BeZnO2 (I-42d), (110) surface, 4.6 Å film
functional: HSE06@PBE
calculated direct gap Eg,dir: 4.497 eV

tetragonal ZrTiO4(100) slab (P-421m), film thickness 9.5 Å
functional: GGA-PBE
calculated direct gap Eg,dir: 2.911 eV
experimental value: bulk ZrTiO4 (alloy, Pbcn): band gap 3.65 eV (diffuse reflectance at room temperature)

monoclinic MoTiWS6 (Cm), two-dimensional structure, 2 layers thick
functional: optB88-vdW
calculated direct gap Eg,dir: 0.218 eV

orthorhombic GeSiO4(100) slab (Cmmm), film thickness 12.3 Å
functional: r²SCAN
calculated direct gap Eg,dir: 3.222 eV

2H-copper aluminum oxide(11-20) slab, film thickness 4.3 Å
functional: GGA-PBE
calculated direct gap Eg,dir: 1.326 eV

Ba2Li2CS (P-6m2), (11-20) surface, 8.3 Å film
functional: MS2
calculated direct gap Eg,dir: 0.279 eV

rhombohedral AuAg3S2 (R32)
functional: LDA
calculated direct gap Eg,dir: 1.450 eV

trigonal Ga2SeS (P-3m1)
functional: LDA (VWN)
calculated direct gap Eg,dir: 0.964 eV

monoclinic BiSb3S2Te4 (Cm)
functional: r2SCAN+D3(BJ)
calculated direct gap Eg,dir: 0.249 eV

hexagonal Mg3SeTe2 (P63mc)
functional: GGA-PBE
calculated direct gap Eg,dir: 1.880 eV

KO4Cl, (001) thin film, ~7 Å thick
functional: LDA
calculated direct gap Eg,dir: 5.432 eV

wurtzite ZnTe (P63mc), (10-10) surface, 7.4 Å film
functional: GGA-PBEsol
calculated direct gap Eg,dir: 1.778 eV
experimental value: ZnTe (P63mc): band gap 2.3 eV (nanostructure, micro-photoluminescence of single nanowires at room temperature)

1T-tin disulfide, two-dimensional structure, 2 layers thick
functional: TPSS
calculated direct gap Eg,dir: 1.843 eV
experimental value: bulk SnS2 (P-3m1): smallest direct gap 2.88 eV (optical measurement)

orthorhombic Pb3S2Se (Imm2)
functional: GGA-PBE
calculated direct gap Eg,dir: 0.483 eV

hexagonal BiBaLi(10-10) slab (P-62m), film thickness 21.8 Å
functional: HSE06@PBE
calculated direct gap Eg,dir: 0.974 eV

rhombohedral cadmium metastannate(11-20) slab, film thickness 5.5 Å
functional: PBE0@PBE
calculated direct gap Eg,dir: 3.510 eV
experimental value: bulk CdSnO3 (ilmenite, R-3): band gap 3.07 eV

monoclinic Ge2N2O (Cc)
functional: GGA-PBE
calculated direct gap Eg,dir: 2.842 eV

trigonal Al2PSb(11-20) slab (P3m1), film thickness 18.4 Å
functional: HSE06@PBE
calculated direct gap Eg,dir: 1.425 eV

orthorhombic germanium selenide, two-dimensional structure, 2 layers thick
functional: HSE06@PBE
calculated direct gap Eg,dir: 1.449 eV
experimental value: GeSe (Pnma): smallest direct gap 1.52 eV (nanostructure, 4 layers, diffuse reflectance)

Y3Sc2InN6, (010) film, about 7 Å thick ({110} on the underlying tetragonal axes)
functional: HSE
calculated direct gap Eg,dir: 1.861 eV

MoSTe (R3m), sheet, 1 layer
functional: HSE
calculated direct gap Eg,dir: 1.882 eV

rhombohedral VInC2 (R3m)
functional: HSEsol
calculated direct gap Eg,dir: 1.747 eV

trigonal CuNaCl2 (P3m1)
functional: r2SCAN+D3(BJ)
calculated direct gap Eg,dir: 1.421 eV

epsilon-indium monoselenide, two-dimensional structure, 3 layers thick
functional: LDA
calculated direct gap Eg,dir: 0.703 eV
experimental value: InSe (P-6m2): optical gap 1.9 eV (film, 2 layers, 300 K, photoluminescence)

K2HCl (R-3m), (11-20) surface, 8.6 Å film
functional: HSE
calculated direct gap Eg,dir: 3.792 eV

α-germanium monosulfide
functional: GLLB-SC
calculated direct gap Eg,dir: 2.294 eV
experimental value: smallest direct gap 1.7 eV (single crystal, 20 K, photoreflectance)

zinc blende ZnS(110) slab (F-43m), film thickness 7.7 Å
functional: revPBE+D3
calculated direct gap Eg,dir: 2.504 eV
experimental value: bulk ZnS (β, F-43m): band gap 3.6 eV (0 K)

hexagonal AlScN2(11-20) slab (P-6m2), film thickness 3.5 Å
functional: HSE
calculated direct gap Eg,dir: 2.176 eV

rhombohedral B2NP(11-20) slab (R3m), film thickness 7.3 Å
functional: HSE
calculated direct gap Eg,dir: 1.825 eV

PbZnSe2 (R3m), sheet, 4 layers
functional: PBE+D3(BJ)
calculated direct gap Eg,dir: 0.829 eV

TlIn2P3 (P3m1)
functional: r²SCAN
calculated direct gap Eg,dir: 0.316 eV

CdCl2 (P-4m2), sheet, 2 layers
functional: PBE+D3(BJ)
remark: doubtful: the cell may not be fully relaxed
calculated direct gap Eg,dir: 3.349 eV
experimental value: bulk CdCl2 (R-3m): band gap 6.4 eV (single crystal, near-normal-incidence reflectance)